{"compound": "Ta22TlGa5SnC16", "space_group": "P3m1", "method": "r2SCAN", "atomic volume [Å³/atom]": 13.2}
{"compound": "trigonal CsCu6", "space_group": "P-3m1", "method": "r²SCAN+rVV10", "enthalpy of formation [eV/atom]": 0.09}
{"compound": "monoclinic TlAl7Cr7SnSb8O48", "space_group": "C2", "method": "r²SCAN+U", "enthalpy of formation [eV/atom]": -2.17}
{"compound": "tetragonal Fe2VAl", "space_group": "I4/mmm", "method": "HSE06", "calculated VBM–CBM gap [eV]": 1.12}
{"compound": "GeAs", "space_group": "C2/m", "method": "r2SCAN", "calculated min. direct gap [eV]": 0.97, "expt.": "band gap 0.8 eV (monoclinic layered, single crystal, 77 K, scanning tunnelling spectroscopy)"}
{"compound": "orthorhombic ThTaMoO6", "space_group": "Pna21", "method": "r²SCAN+U+rVV10", "magnetization M [μB/atom]": 0.00}
{"compound": "orthorhombic LaMn2Ni3(110) surface", "space_group": "Cmmm", "method": "RPBE", "E_ads(N) from RPBE [eV]": -1.36}
{"compound": "orthorhombic Ba2Sn", "space_group": "Pnma", "method": "HSE06", "calculated min. direct gap [eV]": 0.37, "calculated band gap with SOC [eV]": 0.37}
{"compound": "tetragonal Zr3Co39Ga38", "space_group": "P4/m", "method": "r2SCAN", "enthalpy of formation [eV/atom]": -0.19}
{"compound": "cubic LaFe4Au3O12", "space_group": "Im-3", "method": "r²SCAN+U", "ρ [g cm⁻³]": 8.55, "energy above the convex hull of competing phases [meV per atom]": -31}
{"compound": "monoclinic Cs2InCr2HfSe8", "space_group": "C2/m", "method": "r2SCAN", "enthalpy of formation [eV/atom]": -1.10}
{"compound": "monoclinic Li6Rh4Pt8Ge3Si3", "space_group": "C2/m", "method": "r²SCAN+rVV10", "magnetization M [μB/atom]": 0.00}